DFT results

| Compound | Space group | System | Theory | Remark | Result | expt. |
|---|---|---|---|---|---|---|
| rhombohedral lanthanum ferrite | - | - | vdW-DF-C09 | - | near-Fermi-level density of states (DOS, window half-width ≈ 0.2 eV) 0.639 states/eV per atom; electron spin polarization in an energy window around EF -49.76 %; largest on-site spin moment 3.028 μB | LaFeO3 (orthorhombic perovskite, Pnma): ordered moment = 3.9 μB (for Fe) |
| MgTi2Ir | Fm-3m, No. 225 | - | PBEsol | - | heat of formation -0.33 eV atom⁻¹ | - |
| Mg2Zn3SSe4 | R3m | +1.6% biaxial strain in the (10-10) plane | PBEsol | - | lowest q = 0 optical phonon frequency ν_opt (minus sign if imaginary) 34.32 cm⁻¹ | - |
| Pb3Cd2S2Se3 | R3m, No. 160 | - | LDA | - | me* 0.18 m_e | - |
| Co4Pt5 | I4/mmm | - | MACE-MPA-0 (machine-learned potential) | - | elastic modulus C44 135.8 GPa; ν (Hill average) 0.320; longitudinal wave speed cL in a polycrystal 4.829 km/s; polycrystalline shear wave velocity 2.485 km/s; elastic-constant Debye temperature TD 344.9 K | - |
| MoRh5 | P-62m | on the lattice of MoPd5 | r2SCAN+SOC | - | calculated energy gap 0.00 eV | - |
| tetragonal bismuth oxychloride | P4/nmm, No. 129 | - | r2SCAN+D4 | - | calculated minimum direct band gap 3.438 eV | smallest direct gap = 3.5 eV (298 K, optical absorption) |
| NaLiTiF6 | P312, No. 149 | - | r2SCAN | - | heat of formation -3.47 eV atom⁻¹ | - |
| Y2La4Pd3Pt3 | I4/mmm, No. 139 | - | PBEsol | - | atomic volume 22.5 Å³ per atom | - |
| InGa4AlAs6 | P3m1, No. 156 | - | HSE06 | - | calculated energy gap 1.06 eV | - |
| Pb2HgSn2S5 | R-3m | - | LDA | doubtful: it includes the strain energy of another functional's geometry | heat of formation -0.45 eV atom⁻¹ | - |
| NiPtAl2 | P4/mmm, No. 123 | uniaxial strain ε = +0.8% along [001] | r2SCAN | - | mean ε_trans -0.337 % | - |
| stannite-type Cu2HgSnS4 | - | (001) biaxial strain, ε = -0.75% | r2SCAN | - | a-axis length 5.546 angstrom; lattice constant c 11.04 angstrom; mass density 5.620 g/cm^3; average nearest-neighbour interatomic distance 2.353 angstrom; shortest S nearest-neighbour distance 2.302 angstrom; maximum distance from S to its first-shell neighbors 2.564 angstrom | unstrained Cu2HgSnS4 (stannite, I-42m): a = 5.576, c = 10.871 Å (300 K), density = 5.646 g/cm³ (300 K, X-ray) |
| Co2NiIn2 | R3m, No. 160 | with the lattice vectors of Co2NiAl2 | r2SCAN | - | magnetization M 0.50 Bohr magnetons per atom | - |
| Ag2Zn2TeO6 | C2/m, No. 12 | under 16 GPa | MACE-MPA-0+D3(BJ) (machine-learned potential) | - | atomic volume 11.6 Å³ per atom | - |
| vanadium diselenide | R3m, No. 160 | under 2 GPa | rVV10 | without LO-TO splitting | highest Γ-point phonon frequency 322 cm⁻¹ | - |
| Sn3Te | P4/mmm | - | r2SCAN | - | atomic volume 30.0 Å³ per atom | - |
| Ca3SiO | Imma, No. 74 | - | optPBE-vdW | - | calculated energy gap 0.18 eV | band gap = 0.87 eV (powder, diffuse reflectance) |
| V5Pb | Cmmm, No. 65 | - | PBEsol | without LO-TO splitting | highest Γ-point phonon frequency 321 cm⁻¹ | - |
| NaAgHgGeSSe3 | P1 | -1% biaxial strain in the (010) plane | HSE06 | - | calculated energy gap 1.22 eV | - |
| MgSr2Al7 | P-4m2, No. 115 | with the lattice vectors of MgLa2Al7 | r2SCAN | - | phonon-limited in-plane resistivity ρab at 300 K 11.37 micro-ohm cm; phonon-limited electrical resistivity ρc at 300 K 72.95 micro-ohm cm; λ 0.192; electron mean free path at 300 K 19.89 nm | - |
| Ni8Al3B | P422, No. 89 | - | MACE-MPA-0 (machine-learned potential) | - | heat of formation -0.21 eV atom⁻¹ | - |
| Fe6ZnSi | P4/mmm | - | r2SCAN | doubtful: it relaxed to a cell whose proportions differ from the given one's by over 8% | atomic volume 11.7 Å³ per atom | - |
| NaLiCdO2 | C2/m | - | PBEsol | without LO-TO splitting | highest Γ-point phonon frequency 544 cm⁻¹ | - |
| Mo2ZnC | P-6m2 | - | PBEsol | - | near-Fermi-level density of states (DOS, window half-width ≈ 0.2 eV) 0.416 states/eV per atom; average vF 3.135 10⁵ m/s; GH 114.4 GPa; Young's modulus E in the Hill approximation 292.1 GPa; elastic modulus C11 369.2 GPa; elastic modulus C12 196.4 GPa | - |
| Li2BaS2 | I4/mmm | - | r2SCAN | - | heat of formation -1.87 eV atom⁻¹ | - |
| CaTiZnGa | F-43m, No. 216 | with the lattice vectors of CaScZnGa | HSE06 | - | calculated energy gap 0.00 eV | - |
| CdB2GeO6 | R-3, No. 148 | - | MN12-L | - | calculated minimum direct band gap 4.549 eV | - |
| V2IrC | R3m, No. 160 | uniaxial strain ε = +1% along [11-20] | r2SCAN | - | lowest q = 0 optical phonon frequency ν_opt (minus sign if imaginary) 115.4 cm⁻¹ | - |
| InAl2N3 | P3m1 | +1.5% biaxial strain in the (10-10) plane | r2SCAN | without LO-TO splitting | highest Γ-point phonon frequency 821 cm⁻¹ | - |
| MnIrCoGe | F-43m | at 6 GPa | r2SCAN | - | near-Fermi-level density of states (DOS, window half-width ≈ 0.2 eV) 0.242 states/eV per atom; average vF 6.386 10⁵ m/s; electron spin polarization in an energy window around EF 88.03 %; largest on-site spin moment 3.505 μB | - |
| NbNiCu2 | Pmmn, No. 59 | - | SevenNet-0 (machine-learned potential) | doubtful: it relaxed to a cell whose proportions differ from the given one's by over 8% | incompressibility 180 GPa | - |